formula, space group, case, experiment, method, remark, result
tetragonal Pd2BaPAs, P4/mmm, "S_P defect, x_S = 12.5%", -, PBEsol, doubtful, density of states within about 0.4 eV of the Fermi level 0.423 states/eV per atom
WSeS, C2/m, "sheet, 3 layers", "WSeS (alloy, P63/mmc): optical gap 1.77 eV (1 layer, micro-photoluminescence peak)", LDA, -, calculated smallest direct gap 1.498 eV
Au, Fm-3m, "(111) surface, 7.1 Å film", "Au (fcc, Fm-3m): mean surface energy 1.4 J/m² (solid surface tension)", PBEsol, -, surface energy 0.96 J/m²
trigonal Cd6Se2STe3, P31m, -, -, Stillinger-Weber (force field), -, shear modulus (Hill average) 24.99 GPa; Young's modulus (Hill average) 63.86 GPa; highest zone-centre vibration of the computed cell 333.9 cm⁻¹; energy of mixing from Cd2STe and Cd2SeTe in the P3m1 structure -0.645 meV/atom; Poisson's ratio (Hill average) 0.278; longitudinal speed of sound in a polycrystal 3.770 km/s
monoclinic TaAsP, C2/m, "(1 0 0) facet, 8.0 Å thick", -, PET-OMat-S (machine-learned potential), -, surface energy 1.20 J/m²
ScAlN2, P4/mmm, "(110) surface, 17.2 Å film", -, r2SCAN, -, electron affinity 2.28 eV
trigonal Ga4TeSe2S, P3m1, "neutral S_i defect, pure-element reservoirs, 32-atom supercell", -, PBE+D3(BJ), doubtful, formation energy 0.59 eV
tetragonal InScN2, P4/mmm, -, -, HSE06, -, calculated widest gap near the Fermi level 1.400 eV; calculated gap between filled and empty levels 1.400 eV
WC-type NbN, -, "neutral N_i defect, (0001)-oriented, in-plane biaxial strain of -0.5%, supercell size 36 atoms", -, PBE, -, largest shift of a host atom 0.626 Å
rhombohedral In, R-3m, -, -, vdW-DF-cx, -, density of states within about 0.4 eV of the Fermi level 0.452 states/eV per atom
Janus SnSSe, P3m1, "2D slab, layer count 2", -, LDA, -, calculated smallest direct gap 1.057 eV
orthorhombic HfTi2CN2, Imm2, "Zr_Ti defect (site 2 of 2), sublattice concentration 1/10", -, r2SCAN, -, substitution energy 0.13 eV
antiperovskite TlY3C, -, "Ge_Tl defect, sublattice concentration 1/8", -, PBEsol, -, substitution energy -0.46 eV
trigonal ZrHfCN, P3m1, "neutral V_C defect, 36-atom simulation cell", -, PBEsol, -, density of states within about 0.4 eV of the Fermi level 0.286 states/eV per atom
SnInAg2, -, "slab model of the (010) surface, roughly 10 angstroms thick, using the ordered phase's crystallographic axes, outermost indium atoms replaced by gold", -, LDA, -, work function 4.66 eV
orthorhombic WTi, Cmmm, "(0 1 0) facet, 4.5 Å thick", -, r2SCAN, -, density of states within about 0.2 eV of the Fermi level 1.817 states/eV per atom
NaLiAl2O4, C2/m, "Ba substituting for Na, 1 in 4", -, PBE+D3(BJ), doubtful: it includes the strain energy of another functional's geometry, substitution energy 4.74 eV
bcc Rb, -, "Na_Rb defect, sublattice concentration 1/32", -, PBE, -, density of states within about 0.4 eV of the Fermi level 0.895 states/eV per atom
Hf2ZrSe5Te, P3m1, "I substituting for Te, 1 in 4", -, rev-vdW-DF2, doubtful: it includes the strain energy of another functional's geometry, substitution energy -0.38 eV
MgInAlO4, R3m, "(11-20) surface, 8.2 Å film", -, PBEsol, -, surface energy 1.31 J/m²
ZnMgSe2, -, "slab model of the (11-20) surface, thickness ≈ 8 Å, indexed as {110} in the underlying cubic cell, Te substituted for the outermost Se", -, PBE+D3, -, calculated smallest direct gap 2.207 eV
rhombohedral Cd2SSe, R3m, -, -, HSE06@PBE, -, calculated band gap 1.52 eV
orthorhombic Ti2ZrN3, Immm, "(0 1 0) facet, 6.6 Å thick", -, PBE, -, mean distance to the nearest neighbour 2.108 Å; distance between the film's outermost nuclei 4.532 Å; shortest distance between two atoms 2.026 Å
Ga2AlPAs2, Imm2, "(010) surface, 18.0 Å film", -, PBEsol+D3(BJ), -, ionization potential 5.15 eV